Computed values

According to DFT (r2SCAN), SrMgPtGe2 (I-4m2) has a softest optical mode frequency at q = 0 (negative if unstable) of 72.60 cm-1.
According to DFT (r2SCAN), CuMoNb (P4/nmm) has a theoretical density of 9.195 g/cm^3, an avg. NN distance rNN of 2.665 Å, an a-axis lattice constant of 3.208 Å, a lattice constant c of 8.856 Å and an average nearest-neighbor distance at the 9-coordinate Nb site of 2.728 Å.
As measured, MoBaO4 (I41/a) has a volume of 16.67 Å³/atom (298 K, diffraction). According to DFT-PBEsol, tetragonal MoBaO4 has an atomic volume of 16 A^3/atom.
At the DFT-PBEsol level, MoTaGe2Si2 (C2/m) shows an enthalpy of formation of -0.4 eV per atom.
According to DFT-PBEsol, Fe8Mo (I4/mmm) (remark: doubtful) has a N(E) within ~0.2 eV of EF of 0.722 states/eV per atom, a degree of spin polarisation around EF of 14.06 %, a Hill shear modulus of 100.4 GPa, a modulus of elasticity (Hill average) of 262.4 GPa, an elastic constant C11 of 319.2 GPa and an elastic constant C12 of 171.0 GPa.
According to optB88-vdW, Mg3Y2Hf (P4/mmm) (remark: doubtful: it includes the strain energy of another functional's geometry) has an enthalpy of formation of 0.0 eV per atom.
Experiment gives ZnCu2SiS4 (Pmn21) a = 7.437, b = 6.4, c = 6.139 Å (296 K, diffraction, on the paper's own axes) and a density of 3.97 g/cm³ (orthorhombic wurtz-stannite, calculated from X-ray cell). At the DFT (r2SCAN) level, orthorhombic ZnCu2SiS4 shows an a-axis lattice constant of 7.312 Å, a b lattice parameter of 6.410 Å, a lattice constant c of 6.115 Å, a theoretical density of 4.042 g/cm^3 and an avg. NN distance rNN of 2.199 Å.
At the rev-vdW-DF2 level, GaPSiTe (P3m1) shows an enthalpy of formation of -0.1 eV per atom.
According to PET-OMAD-S (machine-learned potential), TiPt2Al (Fm-3m) (on the lattice of TiCu2Al) has a softest optical mode frequency at q = 0 (negative if unstable) of 65.48 cm-1.
According to PET-OMat-S (machine-learned potential), In3AlSbAs3 (R3m) has a Hill shear modulus of 26.05 GPa, a modulus of elasticity (Hill average) of 66.28 GPa, an elastic constant C11 of 88.90 GPa, an elastic constant C12 of 31.63 GPa, an elastic constant C13 of 25.30 GPa and an elastic constant C33 of 94.50 GPa.
According to GFN1-xTB (tight binding), ordered AlP0.5As0.5 (P-4m2) (at 4 GPa) has an atomic volume of 20 A^3/atom.
At the DFT-PBEsol level, SrMoF6 (C2/m) shows an atomic volume of 14 A^3/atom.
At the PET-OMAD-S (machine-learned potential) level, Be3MgTe4 (P-43m) shows an atomic volume of 25 A^3/atom.
At the DFT-PBEsol level, Sn2Si3Ge3 (Cm) shows an atomic volume of 24 A^3/atom.
According to hybrid DFT (HSE06), AgLaPbSeTe2 (Cmcm) (remark: without LO-TO splitting) has a highest optical phonon frequency at Γ of 149 cm-1.
According to DFT (r2SCAN), W2VC2N (Amm2) (on the lattice of NbW2C2N) has a N(E) within ~0.2 eV of EF of 0.123 states/eV per atom, a Drude ħω_p (rms average over x, y and z) of 1.906 eV and a ⟨ρλ⟩ (orientational average) of 55.70 10⁻¹⁶ Ω m².
According to optB88-vdW, ZrHfSe2Te2 (Pm) has a N(E) within ~0.2 eV of EF of 0.174 states/eV per atom.
At the MACE-MPA-0 (machine-learned potential) level, InB3P2Sb2 (C2) shows an enthalpy of formation of 0.2 eV per atom.
At the optB88-vdW level, Ga2Cu2ZrY (P-6m2) shows an atomic volume of 18 A^3/atom.
According to DFT (LDA), Li4Cs2Br5Cl (I-42m) (at 0.5 GPa) has a computed electronic band gap of 4.8 eV.
At the DFT (r2SCAN) level, VAlO4 (F-43m) (-2% biaxial strain in the (001) plane) shows an atomic volume of 21 A^3/atom.
According to LAK, Sb2S2Te (R3m) (remark: doubtful) has a direction-averaged hole mass mh (harmonic mean) of 1.041 mₑ.
According to PET-OMat-S (machine-learned potential), CuIr2Ti (I4/mmm) has a Hill shear modulus of 75.77 GPa, a modulus of elasticity (Hill average) of 204.1 GPa, an elastic constant C11 of 295.2 GPa, an elastic constant C12 of 164.6 GPa, an elastic constant C13 of 205.5 GPa and an elastic constant C33 of 251.9 GPa.
At the AM05 level, Al2PtNb (Cmmm) shows an atomic volume of 15 A^3/atom.